At the PBEsol level, the barium iridium oxide Ba2IrO6 (Fm-3m, no. 225) (+3% (110) biaxial strain) shows a volume of 15.1 Å³ per atom. According to PET-MAD-S 1.6 (machine-learned potential), BaCdPCl (R3m, no. 160) has a volume of 29.6 Å³ per atom. According to PET-MAD-S 1.6 (machine-learned potential), intermetallic TaNbPd6 (P21/m, no. 11) has a volume of 15.3 Å³ per atom. According to HSE06+D3, carbon dioxide (CO2) (Pbcn, no. 60) (pressurized to 1.5 GPa) has a volume of 13.5 Å³ per atom. As measured, CO2 (Pa-3) at ambient pressure has a volume of 14.82 Å³/atom (150 K, diffraction). According to r2SCAN, the lithium cobalt nitride LiCoN (Pmn21, no. 31) has a volume of 9.3 Å³ per atom. According to PBEsol, the tantalum vanadium lead silicide Ta4V6PbSi (P-3m1, no. 164) has a volume of 15.2 Å³ per atom. At the vdW-DF-cx level, yttrium oxybromide (YOBr) (P4/nmm, no. 129) (remark: doubtful: it relaxed to a cell whose proportions differ from the given one's by over 8%) shows a volume of 19.4 Å³ per atom. According to PBEsol, intermetallic CdLi5 (P-62m, no. 189) has a volume of 18.3 Å³ per atom. According to PET-MAD-S 1.6 (machine-learned potential), silver metavanadate (AgVO3) (R-3, no. 148) has a volume of 11.9 Å³ per atom. When AgVO3 (C2/c) is measured, the volume is 14.08 Å³/atom (diffraction). According to PET-MAD-S 1.6+D3(BJ) (machine-learned potential), xenon (Xe) (P63/mmc, no. 194) has a volume of 58.4 Å³ per atom. According to LDA, wurtzite gallium arsenide (P63mc, no. 186) (-1.5% (11-20) biaxial strain) has a volume of 22.0 Å³ per atom. As measured, unstrained GaAs (F-43m) has a volume of 22.59 Å³/atom (diffraction). According to r2SCAN+rVV10, NbWPt2Te8 (Pmm2) has a volume of 26.2 Å³ per atom. According to PET-OMat-S (machine-learned potential), intermetallic MgTiCuGa (Pmmm, no. 47) has a volume of 15.8 Å³ per atom. According to r2SCAN, the cadmium hydride CdH2 (P42/mnm, no. 136) has a volume of 11.7 Å³ per atom. According to SevenNet-0 (machine-learned potential), CaLa3Se4 (Cmmm) has a volume of 27.9 Å³ per atom. At the PET-OMat-S (machine-learned potential) level, intermetallic URhSn5 (P4/mmm, no. 123) shows a volume of 23.8 Å³ per atom. At the r2SCAN level, the cadmium zinc mercury selenide Cd4ZnHgSe6 (P1, no. 1) shows a volume of 27.9 Å³ per atom. At the PET-OMat-S (machine-learned potential) level, the cerium gold phosphide CeAu2P2 (I4/mmm, no. 139) shows a volume of 19.2 Å³ per atom. At the PBEsol level, intermetallic Ba2AgIn7 (P-4m2, no. 115) shows a volume of 28.2 Å³ per atom. According to HSE06, stannite-type Cu2HgSiTe4 (pressurized to 3 GPa) has a volume of 26.8 Å³ per atom. According to r2SCAN, KGaGeO4 (I-4, no. 82) (uniaxial strain ∥ [110]: -3%) has a volume of 16.3 Å³ per atom. According to r2SCAN, intermetallic TaRh2Al (P4/mmm, no. 123) has a volume of 14.4 Å³ per atom. According to MACE-MPA-0 (machine-learned potential), CrNi6Sb (P4/mmm) (-1.6% uniaxial strain along [110]) has a volume of 12.0 Å³ per atom. At the PBEsol level, K4InBrCl4 (Cm) shows a volume of 31.2 Å³ per atom. According to MACE-MPA-0 (machine-learned potential), CoAgNi4Al8 (P2/m) has a volume of 13.8 Å³ per atom. According to r2SCAN, Ca3Ti2O7 (Cmc21) (+1.5% biaxial strain in the (001) plane) has a volume of 12.2 Å³ per atom. At the rVV10 level, AuNCO (Cmcm) shows a volume of 15.9 Å³ per atom. According to PET-OMat-S (machine-learned potential), the ruthenium germanide Ru2Ge (P63/mmc, no. 194) has a volume of 14.2 Å³ per atom. According to PBEsol, the titanium oxide Ti6O (P-31m, no. 162) (-1.2% (11-20) biaxial strain) has a volume of 14.6 Å³ per atom. Experimentally, unstrained Ti6O (P-31m) has a volume of 15.43 Å³/atom (diffraction). At the r2SCAN level, Nb2Ni7 (C2/m) shows a volume of 11.9 Å³ per atom. At the r2SCAN level, the lutetium aluminum oxide Lu3AlO6 (Cmc21, no. 36) (+1.2% (100) biaxial strain) shows a volume of 12.6 Å³ per atom. According to WC, intermetallic VRe2 (Fd-3m, no. 227) has a volume of 15.4 Å³ per atom.